First-principles data

clean Mo(110), ordered monolayer of the phosphonic acid C18H39O3P (R-PO(OH)2 → RPO3* + H2, R = octadecyl), 4.09 molecules per nm², 2 per cell / rev-vdW-DF2 / tail gauche bond count 0 per cell / mean molecule–substrate bond count 4 per molecule / average adsorbate–substrate bond length d(O–Mo) 2.18 angstrom
gas-phase ligand exchange Ru(dmpd)2 + AlH3 → RuH(dmpd) + AlH2(dmpd), dmpd: 2,4-dimethylpentadienyl / r²SCAN-D4//ωB97X-D3(BJ) (remark: not checked against measurements; one step's saddle wasn't found in DFT) / H(TS) − ΣH(isolated starting reactants) at 298 K for step 1 of 2 on the singlet path 11.4 kJ mol⁻¹
orthorhombic NbPS (No. 71), axes a < b < c / r²SCAN / a-axis lattice constant 3.489 angstrom / length of lattice vector b 4.715 angstrom / cell length c 11.920 angstrom; vs observed: a = 3.438, b = 4.725, c = 11.88 Å (diffraction, on the paper's own axes)
Ti substituting for Co at the coincidence interface of Si-terminated CoSi2(111) with Ta-terminated WC-type TaN(0001), one solute atom per 0.86 nm², matched at 7:12 surface cells, rotated by 10.9°, TaN strained by -2.2% and -2.2% / RPBE (remark: not checked against measurements; an idealized interface, with no sites tried inside the TaN) / impurity segregation energy at the most favourable site with respect to a substitutional lattice site in bulk CoSi$_2$ (negative = exothermic) -0.90 eV
orthorhombic tantalum(V) nitride, C atom occupying a Ta lattice site, on the 8f site with 6 N neighbours at a mean 2.09 Å / DD-RSH-CAM / minimum C–N interatomic distance in charge state +3 1.44 angstrom / carbon displacement from the lattice site in the +3 charge state 0.73 angstrom / minimum C–N interatomic distance in charge state -1 1.37 angstrom / carbon displacement from the lattice site in the -1 charge state 1.11 angstrom
the aqueous cleavage of the Si-F bond of Si(SiH3)3-F (a cluster model of silicon after a halogen's etch) by water (helped by F⁻), 3 further explicit waters, etchant at 1 mol/L, an alternative to the lowest path found, direct path with no adduct / ωB97M-V/C-PCM//B3LYP-D4 (remark: this method missed its lab check) / ΔG‡ at 25 °C (maximum rise in G from the reactants or any prior minimum) 60.8 kJ mol⁻¹
the gas-phase dissociative ionization e⁻ + tBu → Me2C=CH2⁺ + H + 2 e⁻, parent molecule: tert-butyl radical / B2GP-PLYP-D3(BJ)//ωB97X-D3(BJ) (remark: not checked against measurements) / E$_{th}$ (thermochemical, 0 K) 10.46 eV
an isolated pair of neutral Kr and Rh atoms, lowest electronic state found, classical scattering by the repulsive part of the potential, by centre-of-mass energy / scalar-relativistic MP2 (remark: not checked against measurements; less sure, as one determinant describes the pair poorly) / transport cross section at 100 eV 4.60 Å² / transport cross section at 300 eV 2.99 Å² / transport cross section at 1000 eV 1.67 Å² / transport cross section at 3000 eV 0.868 Å²
monoclinic IGZO (InGaZnO$_4$) (No. 10), Co atom occupying a Ga lattice site, Ga and Zn ordered in rows, charge 0, spin 2, about Cs symmetry, nucleus: In with 6 O at 2.16 to 2.24 Å, 3.66 Å from the atom with the most spin / DD-PBE0 on HSE06 geometries (remark: the isotropic part lacks core polarization) / isotropic hyperfine coupling constant a$_{iso}$ for ¹¹⁵In -3.50 MHz / axial component of the ¹¹⁵In hyperfine tensor, (A∥ − a$_{iso}$)/2 0.39 MHz
gaseous GeBr3I, name: tribromoiodogermane / CCSD(T)//ωB97X-D3(BJ) (remark: not checked against measurements) / IE_ad 9.76 eV / adiabatic electron affinity (EA_a) 2.33 eV
monoclinic HfO2 (P21/c), Br on O's site, on the O site with 3 Hf neighbours at a mean 2.08 Å, net spin 0 μB at charge +5 and 1 μB at charge +4 / HSE06 (remark: it has rearranged away from the named sites; one charge is never the lowest (negative U); an unsure charge correction; the host itself traps this carrier about as well) / (+5/+4) defect level above the top of the valence band 0.31 eV / (+5/+4) defect level below the bottom of the conduction band 5.41 eV
otherwise bare Si(001)-2×1 with a single-atomic-layer Ge termination, reaction GeH3* → GeH2* + H* (decomposition of an adsorbed fragment; the group's H moves to a surface Ge atom that is three or more bonds from its site, and its Ge atom bonds to a surface Ge atom that is two bonds from its site) at the two atoms of one dimer (Ge-GeH3 and Ge-H), 2.36 nm² cell / r²SCAN+rVV10 / ΔZPE‡ -0.07 eV
diamond-cubic Ge (Fd-3m), vacancy of Ge next to interstitial F, at the measured lattice, charge -2, spin 1/2, about C1 symmetry, nucleus: Ge with 4 Ge at 2.45 to 2.49 Å, 7.57 Å from the atom with the most spin / HSE06 (remark: probably depends on the cell's size; sensitive to the k-mesh) / Voronoi atomic spin population ρ 0.032 electrons / local s-channel spin population (PAW-sphere projection) 0.003 electrons / local p-channel spin population (PAW-sphere projection) 0.016 electrons / d contribution to the site's PAW-sphere spin magnetisation 0.001 electrons
amorphous In-Ga-Zn oxide (In:Ga:Zn = 3:1:2), In atom (with a share of the trapped electrons; neighbours O at 2.19, 2.20 and 2.21 Å; nearest metal Zn at 2.75 Å; 1.45 Å from the defect) at an O vacancy (charge 0; the missing O was bonded to 1 In, 1 Ga and 2 Zn; nearest metals In at 1.4 Å, Zn at 1.8 Å, Zn at 2.6 Å, Ga at 3.0 Å and Ga at 3.6 Å) / r²SCAN ΔSCF (remark: not checked against measurements; a learned potential made the glass) / XPS chemical shift ΔE$_b$ of the In 3d level relative to its mean in the defect-free film -0.22 eV
AlN(0001) surface with 3/4 of the topmost Al atoms terminated by NH$_2$ and the remaining 1/4 by NH$_3$, C atom (in C2H3O2, which has no bond to the surface; bonded to 3 H and C) of reacted acetic acid (split into C2H3O2 (with no bond to the surface) and H (on N)), coverage 1.00 per nm² / HSE06 ΔSCF on r²SCAN+rVV10 geometries (remark: its lab check passed, but had no case like this; the slab has an unscreened polarization field; the slab's own field lowers the top's lines by roughly 0.55 eV against the substrate's; other products may be lower) / C 1s BE (vs. E$_{vac}$ of the adsorbate-free surface, one-point calibration to experiment) 288.78 eV
6.25 cat.% La-doped monoclinic (P21/c) HfO$_2$ with charge-compensating vacancies on 1.56% of the oxygen sites and the dopants filling consecutive cation planes perpendicular to the c axis of the polar phase, stress-free, Hf30La2O63 cell / HSE06 on r²SCAN+rVV10 geometries (remark: not checked against measurements) / theoretical band gap (counting any defect levels) 4.99 eV
one zinc atom on an unsupported 1H-phase WS$_2$ monolayer with one sulfur vacancy on the upper side, where it lands from above / r²SCAN+rVV10 (remark: this method missed its lab check) / Δz from the sheet mid-plane (positive upward) 1.79 angstrom
gas-phase dissociative electron attachment e⁻ + Co(allyl)(CO)3 → Co(allyl)(CO)2⁻ + CO / ωB97M-V//ωB97X-D3(BJ) (remark: not checked against measurements; the double hybrid and the other functionals disagree) / E$_{th}$ (thermochemical, 0 K) 0.07 eV
diamond cubic silicon (No. 227), pair made of a vacancy and Ge at a substitutional site, charge +1, spin 1/2, about Cs symmetry, nucleus: Si with 4 Si at 2.36 Å, 5.92 Å from the atom with the most spin / HSE06 (remark: sensitive to the k-mesh; the isotropic part lacks core polarization) / isotropic hyperfine constant a(²⁹Si) -11.1 MHz / anisotropic HF interaction constant b for ²⁹Si (defined by A∥ = a + 2b) -2.01 MHz
gas-phase dissociative ionization e⁻ + AlCl2(NEt2) → AlCl(NEt2)⁺ + Cl + 2 e⁻ / B2GP-PLYP-D3(BJ)//ωB97X-D3(BJ) (remark: not checked against measurements) / E$_{th}$ (thermochemical, 0 K) 11.52 eV
gaseous Al(OiPr)2, name: diisopropoxoaluminium / binary-encounter-Bethe (BEB) theory on Hartree-Fock orbitals with an ωB97M-V threshold (remark: not checked against measurements) / total electron impact ionisation cross-section at 8 eV 0.0512 Å² / total electron impact ionisation cross-section at 10 eV 0.409 Å² / total electron impact ionisation cross-section at 12 eV 0.782 Å² / total electron impact ionisation cross-section at 15 eV 2.33 Å² / total electron impact ionisation cross-section at 20 eV 6.78 Å² / total electron impact ionisation cross-section at 30 eV 13.7 Å²
reaction CH$_3$C(C)CH$_2$* + O* → CH$_3$C(C)CH* + OH* on the Ru(0001) surface / optB88-vdW//rev-vdW-DF2 (remark: not checked against measurements) / ΔE$_r$ (each adsorbed species calculated separately) 0.50 eV
reaction Ir(EtCp)(cod)* → Ir(cyclo[C(CHCH3)CHCHCHCH])(cod)* + H* on Ir(111) precovered with 5.6 NH per nm², 1.61 nm² cell, cod: 1,5-cyclooctadiene / r²SCAN+rVV10//rev-vdW-DF2 (remark: the same calculation in rev-vdW-DF2 missed its lab check on clean surfaces' barriers; the layer has a lower arrangement that the search missed; the layer rearranges into a lower form than its reference; the search may have missed a lower arrangement of the layer) / barrier height from the adsorbed reactant to the transition state 1.42 eV / E$_{TS}$ relative to the gas-phase reactant 0.01 eV
vitreous SiO$_2$, one N2 molecule / transition-state theory on r²SCAN+rVV10 (remark: a learned potential made the glass; uncertain by an order of magnitude or more) / log10 of the permeation coefficient in mol/(m·s·Pa) (low-pressure limit, 200 °C, median of 5 cells) -24.2 / log10 of the permeation coefficient in mol/(m·s·Pa) (low-pressure limit, 400 °C, median of 5 cells) -21.5 / log10 of the permeation coefficient in mol/(m·s·Pa) (low-pressure limit, 900 °C, median of 5 cells) -18.6